When AlB2-type CrB2 (P6/mmm) is calculated with DFT-PBEsol, the formation energy per atom is -0.4 eV per atom. In experiments on it, the formation enthalpy is -31 kcal/mol (C32, hexagonal). We ran RPA@r²SCAN on cubic RbCdF3 (Pm-3m) and found that its formation energy per atom is -2.6 eV per atom. When Ga4NAs2P (R3m) (5 GPa) is calculated with mBEEF, the V/N is 18 Å³ per atom. When wurtzite-derived Mg2PN3 is calculated with PBEsol+D3(BJ), the V/N is 11 Å³ per atom. Measurements on it find a volume of 10.87 Å³/atom (diffraction). We ran EAM (force field) on ZrTa4Mo (Amm2) (-1.5% biaxial strain in the (010) plane) and found that its E(ε) − E(0) is 5.471 meV atom⁻¹ and its mean in-plane stress (negative in compression) is -3.154 GPa. We ran r²SCAN+D3(BJ) on C7H5NO5 (P-1) and found that its V/N is 10 Å³ per atom. As measured, it has a volume of 10.21 Å³/atom (298 K, diffraction). We ran DFT-PBEsol on LuScCu2O2Se2 (P4mm) and found that its bulk modulus B is 98 GPa. When La4AsTe3 (Cmmm) is calculated with r²SCAN+SOC, the density of states within about 0.2 eV of the Fermi energy is 0.500 states/eV per atom. We ran DFT-r2SCAN on Ni3Pd3Co (R3m) and found that its V/N is 13 Å³ per atom. We ran PBEsol+SOC on Sn2VTiS8 (P-3m1) and found that its net spin moment is 0.1 μ_B/atom. We ran rev-vdW-DF2 on VHf2S4Te2 (P3m1) and found that its net spin moment is 0.1 μ_B/atom. We ran r²SCAN+D3(BJ) on SnPtSSe3 (Cm) and found that its average electron effective mass is 0.46 m0.